h-InMnO3 (P63cm): calculated and measured properties

### Lattice constant a
| source | value | notes |
|---|---|---|
| PBE+U | 6.007 Å | calculated |
| expt. | 5.884 Å | hexagonal manganite, 300 K, neutron powder diffraction |
| expt. | 5.883 Å | single crystal, 10 K, synchrotron single-crystal X-ray diffraction |
| expt. | 5.891 Å | hexagonal manganite, single crystal, 296 K, single-crystal X-ray diffraction |

### Highest zone-center phonon (calculated without LO-TO splitting)
| source | value | notes |
|---|---|---|
| r2SCAN+U | 731 cm⁻¹ | calculated |
| expt. | 680 cm⁻¹ | hexagonal ferroelectric P6_3cm, 10 K, polarised Raman spectroscopy |

### Lattice constant c
| source | value | notes |
|---|---|---|
| PBE+U | 11.62 Å | calculated |
| expt. | 11.472 Å | hexagonal YMnO3 type |
| expt. | 11.48 Å | hexagonal |
| expt. | 11.483 Å | hexagonal manganite, 300 K, neutron powder diffraction |
| expt. | 11.482 Å | hexagonal manganite, single crystal, 296 K, single-crystal X-ray diffraction |